Y2O2ClBr [P4mm, tetragonal]
functional: MACE-MPA-0 (machine-learned potential)
remark: doubtful: it relaxed to a cell whose proportions differ from the given one's by over 8%; without LO-TO splitting
highest-frequency Γ mode without LO–TO splitting: 529 cm^-1

TaNbCr4 [F-43m]
functional: HSE06
wavenumber of the lowest-lying optical phonon at the Brillouin zone centre (negative if imaginary): 167.7 cm^-1

MgNiO2 [I41/amd, tetragonal]
functional: rigid-ion Morse (force field)
remark: not the ground state; without LO-TO splitting
highest-frequency Γ mode without LO–TO splitting: 663 cm^-1

Cs4AuCuAs2 [C2/m, monoclinic], +0.75% [100] uniaxial strain
functional: r2SCAN
strain energy: 0.110 meV per atom
uniaxial stress (+ tensile, − compressive): 0.126 GPa

Pb4SSe2Te [P4/mmm, tetragonal], (001) plane strained biaxially by -0.5%
functional: LDA
remark: without LO-TO splitting
highest-frequency Γ mode without LO–TO splitting: 183 cm^-1

Ta2Ti2Ru [I4/mmm, tetragonal]
functional: r²SCAN-L
calculated band-gap energy: 0.00 eV

rutile GeO2 [P42/mnm, tetragonal], shear strain of +1.5% between the [001] and [110] directions
functional: r²SCAN+D3(BJ)
calculated lowest direct bandgap: 2.603 eV
measured: unstrained GeO2 (rutile, P42/mnm): band gap 4.68 eV

Rh5Co [P4/mmm, tetragonal], at p = 1.5 GPa
functional: PBEsol
magnetization M: 0.00 Bohr magnetons per atom

CdAl2 [Fm-3m, cubic]
functional: HSE12+SOC
wavenumber of the lowest-lying optical phonon at the Brillouin zone centre (negative if imaginary): 192.2 cm^-1

CdAlSbSe [R3m, rhombohedral], (0001) plane strained biaxially by -2%
functional: CAM-B3LYP
mean atomic volume: 28.2 Å³ per atom

ordered In0.2Ga0.8Sb [Imm2, orthorhombic]
functional: HSEsol
calculated band-gap energy: 0.71 eV

TaNbAs2O10 [Amm2, orthorhombic]
functional: HSE06
remark: doubtful
conduction-band effective mass: 2.17 mₑ

TiPtS2Se2 [C2/m]
functional: r²SCAN+rVV10
remark: without LO-TO splitting
highest-frequency Γ mode without LO–TO splitting: 332 cm^-1

Mn3Ga2Al [Cmmm], +3% shear strain between [010] and [001]
functional: PBEsol+DMFT
calculated band-gap energy: 0.00 eV

Cu2InAlS2Se2 [P1, triclinic]
functional: HISS
wavenumber of the lowest-lying optical phonon at the Brillouin zone centre (negative if imaginary): 69.84 cm^-1

Mg2RuGa [P63/mmc]
functional: r2SCAN
mean atomic volume: 17.5 Å³ per atom

CaPdAl6 [P4/mmm, tetragonal], (001) plane strained biaxially by -1.6%
functional: r2SCAN
wavenumber of the lowest-lying optical phonon at the Brillouin zone centre (negative if imaginary): 107.6 cm^-1

Ti3Au [P4/mmm]
functional: PET-OMAD-S (machine-learned potential)
mean atomic volume: 16.5 Å³ per atom
measured: Ti3Au (Pm-3m): volume 17.83 Å³/atom (diffraction)

Pb3S2Se [C2/c, monoclinic], (001) plane strained biaxially by -0.8%
functional: PBEsol
remark: without LO-TO splitting
highest-frequency Γ mode without LO–TO splitting: 211 cm^-1

GaAlB2P4 [Amm2, orthorhombic], with the lattice vectors of GaAlB2As4
functional: r2SCAN
mean distance to the closest neighbouring atom: 2.218 angstrom
average distance from the P site to its 4 nearest neighbors: 2.279 angstrom

Pb3CdSe4 [C2/m, monoclinic], (010) plane strained biaxially by -0.75%
functional: r2SCAN
calculated band-gap energy: 1.05 eV

BaPt2Zn4 [I4/mmm, tetragonal]
functional: HSE06
bulk modulus: 98 GPa

NiIn2 [Fm-3m, cubic]
functional: PBEsol
formation energy per atom: -0.15 eV/atom

CaPd3Au2 [P6/mmm, hexagonal]
functional: PET-OMat-S (machine-learned potential)
C44: 38.88 GPa
Hill-averaged Poisson ratio: 0.325
v_L (polycrystal): 3.890 km s⁻¹
S-wave velocity of the polycrystalline material: 1.980 km s⁻¹
Θ_D (elastic): 245.7 K